{"compound": "Cr3W5", "space_group": "Im-3m, no. 229", "method": "r2SCAN meta-GGA", "mean atomic volume [Å³/atom]": 14.3}
{"compound": "marcasite-type iron diselenide", "system": "+1% (010) biaxial strain", "method": "PET-OMAD-S (machine-learned potential)", "mean atomic volume [Å³/atom]": 16.1, "measured": "unstrained FeSe2 (Pnnm): volume = 16.48 Å³/atom (50 K, diffraction)"}
{"compound": "ZnHg3Se4", "space_group": "Cm, no. 8", "method": "Stillinger-Weber (force field)", "mean atomic volume [Å³/atom]": 26.7}
{"compound": "YZrInGa", "space_group": "P4mm, no. 99", "method": "OFR2", "mean atomic volume [Å³/atom]": 21.5}